compound  symmetry  observed  method  calculated VBM–CBM gap [eV]
BaBi2S4  Cmcm  -  HSE06  1.46
NiAu2F8  P21/c  -  HSE06  3.86
CsEuBr3  Pnma  optical gap 2.9 eV (powder, diffuse reflectance)  HSE06  3.32
PdF3  P321  -  HSE06  0.22
Ba2PdO2F2  I4/mmm  -  HSE06  0.38
KPtUS3  Cmcm  -  HSE06  0.45
NiRhF6  P312  -  HSE06  1.97
MgBeSe2  I-42d  -  HSE06  3.65
CuMn3Cr8Se16  R3m  -  HSE06  0.00
K3PtH5  P4/mbm  -  HSE06  4.16
MgScGaS4  Pnma  -  r²SCAN  2.15
ZrCu6Si2  P4/mmm  -  r²SCAN  0.00